Computed values

Calculations on HfZrCN [P3m1] with optB88-vdW yield a DOS within ~0.2 eV of E_F of 0.310 states/eV per atom, an average electron speed at the Fermi level of 5.171 10⁵ m/s, a Hill-averaged shear modulus G_H of 148.8 GPa, a VRH-averaged elastic modulus E of 370.6 GPa, a single-crystal elastic constant C11 of 471.1 GPa and a single-crystal elastic constant C12 of 152.0 GPa.
With DFT (PBEsol), we obtain for TiZrPb₂O₆ [Pmm2] ((001) biaxial strain, ε = -1.5%) a length of lattice vector a of 3.948 Å, a b-axis length of 7.815 Å, a c-axis lattice parameter of 4.400 Å, a mass per unit volume of 7.945 g cm⁻³, a mean nearest-neighbour distance of 2.024 Å and a shortest center-to-vertex distance in the O coordination polyhedron of 1.754 Å.
Calculations on ZrSiO4 [P-3m1] with hybrid DFT (HSE06) yield a theoretical band-gap energy of 5.3 eV. Measurements on ZrSiO4 (body-centred tetragonal, I41/amd) find a band gap of 6.5 eV (approximate experimental value).
Calculations on TlCsCl₃ [Fm3̄m] with vdW-DF2 yield a theoretical minimum direct band gap of 1.055 eV.
With DFT (PBE), we obtain for NbTaC₂ [P3m1] a cell volume per atom of 13 Å^3/atom.
With PBE+D3(BJ), we obtain for V₄HfS₅Se₅ [P3m1] a DOS within ~0.4 eV of E_F of 0.600 states/eV per atom and a maximum local spin moment of 0.982 Bohr magnetons.
With DFT (PBEsol), we obtain for RbKCu2O4 [Amm2] (-0.8% biaxial strain in the (001) plane) an E_strain of 0.864 meV per atom and a mean biaxial stress (tension positive) of -0.786 GPa.
With DFT (LDA), we obtain for a sheet of CrCl₃ (keeping the CrBr₃ lattice) a theoretical band-gap energy of 1.4 eV.
Calculations on NbSi₃C₂Ge₂ [P3m1] with GFN1-xTB (tight binding) yield a softest optical mode frequency at q = 0 (negative if unstable) of -30.09 cm⁻¹.
With DFT (LDA), we obtain for Ge₃Sn₂C₃ [P3m1] a DOS within ~0.2 eV of E_F of 0.316 states/eV per atom.
Calculations on rhombohedral GeSe [R3m] with GW (G0W0 from PBE) (remark: doubtful: the step to a band edge, which was taken from another method's bands, may not hold here) yield a theoretical minimum direct band gap of 0.242 eV. In the lab, GeSe (Pnma) shows a smallest direct gap of 1.15 eV (single crystal, room-temperature absorption).
Calculations on La4Ni3O10 [I4/mmm] with PBE+U yield a formation enthalpy of -2.7 eV/atom.
Calculations on AlGa₃P₄ [P3m1] (ε_[0001] = -2%, uniaxial) with DFT (PBEsol) yield a length of lattice vector a of 3.853 Å, a c-axis lattice parameter of 12.39 Å, a mass per unit volume of 3.751 g cm⁻³, a mean nearest-neighbour distance of 2.341 Å, a shortest center-to-vertex distance in the P coordination polyhedron of 2.338 Å and a first-shell P bond distance (max.) of 2.351 Å.
Calculations on SnSi₄Ge₅ [I4̄] (ε_[100] = +2%, uniaxial) with HSE06@PBE yield a theoretical minimum direct band gap of 1.666 eV.
Calculations on Al₂GaYN₄ [Cm] with DFT (LDA) yield a formation enthalpy of -1.6 eV/atom.
With HSE06@PBE, we obtain for La4ZrSi2O12 [R-3] (-2.4% biaxial strain in the (0001) plane) a theoretical minimum direct band gap of 6.121 eV.